r2SCAN+rVV10 gives monoclinic HfSc$_{2}$Cs$_{2}$S$_{6}$ (C2/m) an electron mass (along b) of 0.49 m_e, an electron mass (at 4° from the normal to the bc plane) of 0.76 m_e and an electron mass (at 4° from c) of 1.4 m_e.

r2SCAN+rVV10 gives C7H11ClN2OS (C2) a distance to the next valence band of 0.00 eV.

r2SCAN+U predicts that trigonal MnHgTeO$_{6}$ (P312) has a field gradient Vzz (O) of -10.9 ×10²¹ V/m², a field gradient's asymmetry (O) of 0.57, a quadrupole coupling size (O) of 6.75 MHz and a highest NQR line (O) of 1.92 MHz.

r2SCAN gives tetragonal Al$_{2}$PtIr (P4/mmm) a reflectance (450 nm) of 42 %, a reflectance (550 nm) of 48 %, a reflectance (633 nm) of 52 % and a reflectance (650 nm) of 54 %.

r2SCAN gives cubic Al$_{6}$Cd$_{4}$O$_{12}$Te (I-43m) an electrons per atom (filled shells, Te 5s) of 1.9, a band centre from the valence band top (filled shells, Te 5s) of -9.54 eV, an electrons per atom (filled shells, Te 5p) of 5.0 and a band centre from the valence band top (filled shells, Te 5p) of -0.47 eV.

r2SCAN gives orthorhombic In$_{2}$MgO$_{4}$ (Imma) a mean electron effective mass of 0.25 m_e.

r2SCAN gives monoclinic ZnPt$_{2}$Pd$_{8}$ (C2/m) a net magnetic moment of 0.11 μB/atom.

r2SCAN gives monoclinic Al$_{2}$Zn$_{7}$Ag$_{3}$ (P2/m) a unscreened plasma energy of free electrons of 6.22 eV, a least unscreened plasma energy over polarisations of 5.81 eV, a lowest plasmon of 11.81 eV, a plasmonic quality −ε1/ε2 at 633 nm of 0.98, a sunlight absorbed by an opaque piece of 21 % and a daylight through a 10 nm film of 13 %.

r2SCAN predicts that NiAl2Si (Pnma) has a nearest neighbours (Ni–Si) of 2.37 Å and a nearest neighbours (Ni–Al) of 2.39 Å.

r2SCAN predicts that Rb3TeO3F3 (R3) has a mean electron effective mass of 0.72 m_e.

r2SCAN gives monoclinic PtBa$_{2}$Si (P2$_{1}$/m) a plasma frequency of 1.85 eV, a rms Fermi velocity of 3.00 ×10⁵ m/s, a resistivity times mean free path of 46.6 ×10⁻¹⁶ Ω m², a lowest plasma frequency of 1.06 eV, a highest plasma frequency of 2.68 eV and a resistivity times mean free path along best axis of 23.9 ×10⁻¹⁶ Ω m².

r2SCAN gives triclinic Ga$_{3}$Sr$_{3}$N$_{5}$ (P-1) an elastic constant (C24) of -3.0 GPa, an elastic constant (C25) of -2.7 GPa, an elastic constant (C26) of 14.3 GPa, an elastic constant (C34) of 8.9 GPa, an elastic constant (C35) of -27.4 GPa and an elastic constant (C36) of 0.8 GPa.

r2SCAN gives YSe2 (P21/c) an energy above hull of 23 meV/atom, a cohesive energy of 4.87 eV/atom and a density of 5.87 g/cm³.

r2SCAN predicts that triclinic Zr$_{3}$HfO$_{8}$ (P-1) has a distance to the next valence band of 0.13 eV.

r2SCAN gives orthorhombic AlMg$_{14}$Y (Amm2) a bulk modulus of 42 GPa.

r2SCAN+rVV10 gives monoclinic Ag$_{2}$CsBrCl$_{2}$ (P2$_{1}$/m) a nearest neighbours (Ag–Cl) of 2.53 Å, a nearest neighbours (Ag–Br) of 2.73 Å and a nearest neighbours (Cs–Cl) of 3.51 Å.

r2SCAN+rVV10 predicts that Cs4Rb3NaBr8 (R-3m) has a hole mass (in the ab plane) of 4.1 m_e and a hole mass (along c) of 4.3 m_e.

r2SCAN gives triclinic BaNpO$_{4}$(OH)·H$_{2}$O (P-1) an electrons per atom (filled shells, O 2p) of 4.7, a band centre from the valence band top (filled shells, O 2p) of -2.29 eV, an electrons per atom (filled shells, H 1s) of 0.3 and a band centre from the valence band top (filled shells, H 1s) of -6.40 eV.

Experiment gives InSe (R3m) an electronic permittivity of 7.4 (in the basal plane). r2SCAN+rVV10 shifted to the HSE06 gap predicts that orthorhombic InSe (Pnnm) has a refractive index at long wavelengths of 3.21, an electronic permittivity of 10.3, a refractive index at 589 nm of 4.00, a birefringence at long wavelengths of 0.499, a birefringence at 589 nm of 1.077 and an onset of direct absorption at 1 per μm of 1.86 eV.

r2SCAN gives LaRh3Si2 (P6/mmm) a plasma frequency of 4.75 eV, a rms Fermi velocity of 7.92 ×10⁵ m/s, a resistivity times mean free path of 18.1 ×10⁻¹⁶ Ω m², a lowest plasma frequency of 2.80 eV, a highest plasma frequency of 7.20 eV and a resistivity times mean free path along best axis of 8.49 ×10⁻¹⁶ Ω m².

r2SCAN + spin-orbit coupling predicts that monoclinic Sr$_{3}$SbP (P2$_{1}$/c) has a r2SCAN gap with the coupling of 1.10 eV.

r2SCAN+rVV10 shifted to the HSE06 gap gives monoclinic AmBrCl$_{2}$ (Pm) a refractive index at long wavelengths of 2.09, an electronic permittivity of 4.38, a refractive index at 589 nm of 2.32, a birefringence at long wavelengths of 0.163, a birefringence at 589 nm of 0.362 and an onset of direct absorption at 1 per μm of 2.49 eV.

r2SCAN gives rhombohedral YCeSeS (R3m) a quadrupole coupling size (S) of 0.429 MHz and a highest NQR line (S) of 0.215 MHz.

r2SCAN+rVV10 predicts that triclinic C$_{24}$H$_{28}$N$_{2}$O$_{6}$ (P-1) has a distance to the next valence band of 0.75 eV.

r2SCAN+rVV10 gives triclinic C$_{18}$H$_{10}$Cl$_{2}$N$_{4}$O$_{4}$ (P-1) a formation energy of -0.12 eV/atom.

r2SCAN predicts that tetragonal Ga$_{2}$InTi$_{5}$ (I4/mcm) has a states at the Fermi level of 0.53 per eV per atom.

r2SCAN gives Y2IrPt3Ga4 (P-4m2) an absorption of a small sphere in water (400 to 700 nm) of 21 μm²/μm³ and an absorption of a small sphere in water (700 to 1350 nm) of 5.6 μm²/μm³.

r2SCAN gives orthorhombic Zn$_{3}$Au$_{2}$Ba$_{3}$ (Cmcm) a states at the Fermi level per eV per atom of its element (Ba 5d) of 1.12, a states at the Fermi level per eV per atom of its element (Au 5d) of 0.054 and a states at the Fermi level per eV per atom of its element (Zn 3d) of 0.005.

r2SCAN gives tetragonal InTiZr$_{2}$N (P4/mmm) a field gradient Vzz (Zr) of -12.0 ×10²¹ V/m², a field gradient's asymmetry (Zr) of 0.12, a quadrupole coupling size (Zr) of 51.0 MHz, a highest NQR line (Zr) of 15.2 MHz, a field gradient Vzz (Ti) of -9.63 ×10²¹ V/m² and a field gradient's asymmetry (Ti) of 0.00.

r2SCAN gives Nd2Mn3Sb4S12 (P-1) an electrons per atom (filled shells, S 3p) of 4.8 and a band centre from the valence band top (filled shells, S 3p) of -3.03 eV.

r2SCAN predicts that tetragonal Pt$_{2}$YGe$_{2}$ (P4/nmm) has a colour CIELAB (L*) of 74, a colour CIELAB (a*) of 9, a colour CIELAB (b*) of 8 and a colour CIELAB (C*) of 12.

r2SCAN+U shifted to the HSE06 gap gives KRa2Cr2F11 (I4/mmm) an onset of direct absorption at 1 per μm of 6.88 eV, a calculated onset above band gap of 1.03 eV, an onset of direct absorption at 10 per μm of 6.91 eV, a direct absorption at 589 nm of 0.00 per μm and an efficiency of an ideal solar cell 0.5 μm thick by direct absorption of 0.0 %.